Computed values

BeCdSSe [P3m1, No. 156] by PBEsol+D3(BJ) → E$_{form}$ -0.6 eV atom⁻¹
MgTiN2 [R-3m], at 4.5 GPa by B3PW91 → cell volume per atom 10 A^3/atom
Bi$_2$SrO$_4$ [R$\bar{3}$m, No. 166], +4.5% axial strain in the [11$\bar{2}$0] direction by CAM-B3LYP → calculated E$_{gap}$ 5.6 eV
InPtF$_6$ [C2/m, No. 12] by vdW-DF3-opt1 (remark: doubtful: the average over energy may be far from the value at the Fermi level itself, and can even change the other way) → density of states within about 0.2 eV of the Fermi energy 0.619 states/eV per atom
ordered SrSb$_{2.5}$As$_{0.5}$ [Cm, No. 8] by r2SCAN+D3(BJ) → energy of mixing ΔE$_{mix}$ (reference states: SrSb$_3$ and SrAs$_3$, both in space group C2/m) 13.31 meV per atom
wurtzite BP by PET-OMAD-S+D3(BJ) (machine-learned potential) → cell volume per atom 11 A^3/atom; vs expt.: BP (F-43m): volume 11.77 Å³/atom (diffraction)
D019 InNi$_3$, -2.4% axial strain in the [1$\bar{1}$00] direction by rev-vdW-DF2 → density of states within about 0.2 eV of the Fermi energy 1.138 states/eV per atom, electron spin polarization in an energy window around E$_F$ -38.05 %, maximum local spin moment 0.192 μB
Sr3Lu2O5Te [P4/mmm] by SevenNet-l3i5 (machine-learned potential) → isotropic shear modulus μ (Hill approximation) 31.55 GPa, Young's modulus (Voigt–Reuss–Hill average) 83.48 GPa, elastic tensor component C$_{11}$ 147.3 GPa, elastic tensor component C$_{12}$ 95.25 GPa, elastic tensor component C$_{13}$ 42.87 GPa, elastic tensor component C$_{33}$ 93.88 GPa
RbAg2Cl3 [Immm] by r²SCAN → cell volume per atom 27 A^3/atom
LuTaSe4 [P2/c] by BEEF-vdW → calculated minimum direct band gap 0.634 eV
CdGa4Sb4Te [R3m] by r²SCAN → density ρ 5.569 g/cm^3, mean NN distance 2.673 Å, cell length a 4.374 Å, unit-cell edge length c 54.31 Å, average nearest-neighbor distance at the 4-coordinate Sb site 2.674 Å
GaAl$_3$Mo$_4$Zr$_4$ [Amm2, No. 38], +2.4% (001) biaxial strain by PET-OMat-S (machine-learned potential) → minimum optical phonon frequency ω$_{min}$ at the Γ point (imaginary modes negative) 66.05 cm-1
Au$_2$RbCsF$_8$ [Imm2, No. 44] by HSE → calculated E$_{gap}$ 4.5 eV
Au$_2$ZrMgSi$_2$ [P$\bar{6}$m2, No. 187] by GGA-PBEsol (remark: without LO-TO splitting) → ω$_{max}$(Γ) 339 cm-1
Ge$_2$Ga$_2$Se$_5$ [R3m, No. 160] by LDA → density of states within about 0.2 eV of the Fermi energy 0.189 states/eV per atom
Al$_2$PdCuZr$_2$ [C2/m, No. 12] by PBEsol+SOC → density of states within about 0.2 eV of the Fermi energy 1.211 states/eV per atom, maximum local spin moment 0.009 μB
ordered Cd$_{0.75}$Zn$_{0.25}$S [P$\bar{4}$3m, No. 215] by GGA-PBEsol → minimum optical phonon frequency ω$_{min}$ at the Γ point (imaginary modes negative) 54.35 cm-1, average κ$_L$ at room temperature 10.79 W/(m·K), mean phonon thermal conductivity κ$_{ph}$ at room temperature, excluding phonon-isotope scattering 11.38 W/(m·K)
Cr5NiPt2N2 [I4/mmm] by r²SCAN → cell volume per atom 12 A^3/atom
SnNbTi$_2$ [Fm$\bar{3}$m, No. 225] by GGA-PBEsol → cell volume per atom 17 A^3/atom
Ga$_2$Ni$_2$ScLa [P$\bar{3}$m1, No. 164], lattice fixed to that of LaScNi$_2$Sn$_2$ by GGA-PBEsol (remark: doubtful: a control may not isolate what it is meant to, or may not be quite as described) → density of states within about 0.2 eV of the Fermi energy 0.998 states/eV per atom, direction-averaged Drude plasma frequency 3.043 eV, in-plane Drude plasma frequency 3.319 eV, bare c-axis plasma frequency ω$_p$,c 2.397 eV, ρ$_{0λ}$ averaged over transport directions 16.89 10⁻¹⁶ Ω m², bulk resistivity × MFP, basal plane 15.60 10⁻¹⁶ Ω m²
NaAg2AlCl6 [R3] by r2SCAN+SOC → electron band mass 0.37 m_e
L12 Ni$_3$Ge, +0.8% axial strain in the [111] direction by HSE → density of states within about 0.2 eV of the Fermi energy 0.355 states/eV per atom, average electron speed at the Fermi level 1.867 10⁵ m/s, total energy per atom referenced to zero strain 0.632 meV per atom, stress along the uniaxial loading direction (positive for tension) 2.276 GPa
Ga$_2$FeSe$_4$ [P$\bar{4}$2m, No. 111] by r2SCAN+SOC (remark: not the ground state) → maximum local spin moment 3.404 μB, maximum on-site orbital magnetic moment (absolute value) 0.072 μB
Pd$_5$LaP [P4/mmm, No. 123] by r²SCAN → E$_{form}$ -0.7 eV atom⁻¹
MnCd$_2$I$_5$Cl [Cm, No. 8], +3% axial strain in the [100] direction by DSH → magnetic moment per atom 0.6 μB per atom
3R-WS2 [R3m], +0.5% uniaxial strain along [11-20] by PET-OMat-S+D3(BJ) (machine-learned potential) → cell volume per atom 18 A^3/atom; vs expt.: unstrained WS2 (R3m): volume 17.74 Å³/atom (diffraction)
SnCdO$_2$ [I$\bar{4}$2d, No. 122], lattice fixed to that of CdZnO$_2$ by r2SCAN+rVV10 → density of states within about 0.2 eV of the Fermi energy 0.239 states/eV per atom
Ni$_2$BaSi [Pmmn, No. 59] by vdW-DF-cx (remark: doubtful: it includes the strain energy of another functional's geometry) → E$_{form}$ -0.5 eV atom⁻¹
SnHf$_3$C [Pm$\bar{3}$m, No. 221] by r²SCAN → density of states within about 0.2 eV of the Fermi energy 0.743 states/eV per atom, direction-averaged Drude plasma frequency 3.544 eV, ρ$_{0λ}$ averaged over transport directions 14.75 10⁻¹⁶ Ω m²
Li3Lu2ScPt3Sn3 [Imm2] by HSE → calculated minimum direct band gap 1.082 eV
InScSe$_2$ [P6$_3$/mmc, No. 194], -1% (0001) biaxial strain by HSE → strain perpendicular to the (0001) plane 0.544 %
SnZrMg$_6$ [Amm2, No. 38] by r²SCAN → cell length a 5.134 Å, unit-cell edge length b 6.110 Å, unit-cell edge length c 11.30 Å, density ρ 3.332 g/cm^3, mean NN distance 3.028 Å